DFT results

According to DFT-r2SCAN, TlMnF₃ (#221) (fixed KMnF₃ cell) has a polycrystalline shear modulus in the Voigt-Reuss-Hill approximation of 32.33 GPa, a Hill Young's modulus E_H of 86.86 GPa, a stiffness matrix element C11 of 151.5 GPa, a stiffness matrix element C12 of 62.69 GPa, a stiffness matrix element C44 of 26.09 GPa and a largest on-site spin moment of 4.618 Bohr magnetons. As measured, unstrained TlMnF3 (Pm-3m) has an ordered moment of 4.9 μB (for Mn, neutron powder diffraction).

According to WC, Tl2ClBr (P4/mmm) has a polycrystalline shear modulus in the Voigt-Reuss-Hill approximation of 12.70 GPa, a Hill Young's modulus E_H of 33.59 GPa, a stiffness matrix element C11 of 50.31 GPa, a stiffness matrix element C12 of 22.02 GPa and a stiffness matrix element C13 of 22.07 GPa.

According to DFT-PBE, 2H-CuGaO2 (P63/mmc) has a polycrystalline shear modulus in the Voigt-Reuss-Hill approximation of 58.79 GPa, a Hill Young's modulus E_H of 155.9 GPa, a stiffness matrix element C11 of 220.8 GPa, a stiffness matrix element C12 of 79.44 GPa and a stiffness matrix element C13 of 92.52 GPa.

At the MACE-MPA-0 (machine-learned potential) level, Ga₂AlP₂Sb (#156) shows a polycrystalline shear modulus in the Voigt-Reuss-Hill approximation of 32.76 GPa, a Hill Young's modulus E_H of 84.92 GPa, a stiffness matrix element C11 of 114.3 GPa, a stiffness matrix element C12 of 44.72 GPa, a stiffness matrix element C13 of 42.71 GPa and a stiffness matrix element C33 of 138.0 GPa.

At the PET-MAD-S 1.6 (machine-learned potential) level, SnGeS2 (R-3m) shows a polycrystalline shear modulus in the Voigt-Reuss-Hill approximation of 32.96 GPa, a Hill Young's modulus E_H of 82.78 GPa, a stiffness matrix element C11 of 96.55 GPa, a stiffness matrix element C12 of 28.35 GPa, a stiffness matrix element C13 of 43.42 GPa and a stiffness matrix element C33 of 84.88 GPa.

At the PBE+D3(BJ) level, InAlSb₂ (#156) shows a polycrystalline shear modulus in the Voigt-Reuss-Hill approximation of 23.77 GPa, a Hill Young's modulus E_H of 61.05 GPa, a stiffness matrix element C11 of 81.68 GPa, a stiffness matrix element C12 of 33.45 GPa and a stiffness matrix element C13 of 24.00 GPa.

At the MACE-MPA-0 (machine-learned potential) level, RuFeS₄ (#10) shows a polycrystalline shear modulus in the Voigt-Reuss-Hill approximation of 97.49 GPa, a Hill Young's modulus E_H of 246.5 GPa, a Poisson's ratio (Voigt–Reuss–Hill average) of 0.264, a polycrystalline longitudinal elastic wave velocity v_l of 7.531 km/s, a speed of sound (shear waves, polycrystal) of 4.264 km/s and a Debye temperature derived from elastic moduli of 576.0 K.

According to PET-MAD-S 1.6 (machine-learned potential), NaLaHf₂O₆ (#225) (P = 12 GPa) has a polycrystalline shear modulus in the Voigt-Reuss-Hill approximation of 112.0 GPa, a Hill Young's modulus E_H of 287.9 GPa, a stiffness matrix element C11 of 476.7 GPa, a stiffness matrix element C12 of 96.38 GPa and a stiffness matrix element C44 of 77.46 GPa.

At the SevenNet-l3i5 (machine-learned potential) level, Sc2GaAlO6 (P-6m2) shows a polycrystalline shear modulus in the Voigt-Reuss-Hill approximation of 85.60 GPa, a Hill Young's modulus E_H of 222.7 GPa, a stiffness matrix element C11 of 287.5 GPa, a stiffness matrix element C12 of 143.6 GPa, a stiffness matrix element C13 of 136.8 GPa and a stiffness matrix element C33 of 267.2 GPa.

According to DFT-PBEsol, Cd3HgS4 (P-43m) has a polycrystalline shear modulus in the Voigt-Reuss-Hill approximation of 17.24 GPa, a Hill Young's modulus E_H of 47.33 GPa, a stiffness matrix element C11 of 74.36 GPa, a stiffness matrix element C12 of 55.55 GPa and a stiffness matrix element C44 of 25.85 GPa.

According to MACE-MPA-0 (machine-learned potential), ScGaGeO (#166) (remark: doubtful: it relaxed to a cell whose proportions differ from the given one's by over 8%) has a polycrystalline shear modulus in the Voigt-Reuss-Hill approximation of 27.70 GPa, a Hill Young's modulus E_H of 75.71 GPa, a stiffness matrix element C11 of 132.6 GPa, a stiffness matrix element C12 of 79.09 GPa, a stiffness matrix element C13 of 84.67 GPa and a stiffness matrix element C33 of 99.17 GPa.

According to MACE-MPA-0 (machine-learned potential), CdZn₅S₅Te (#156) has a polycrystalline shear modulus in the Voigt-Reuss-Hill approximation of 20.23 GPa, a Hill Young's modulus E_H of 54.27 GPa, a stiffness matrix element C11 of 84.70 GPa, a stiffness matrix element C12 of 42.31 GPa, a stiffness matrix element C13 of 37.26 GPa and a stiffness matrix element C33 of 114.4 GPa.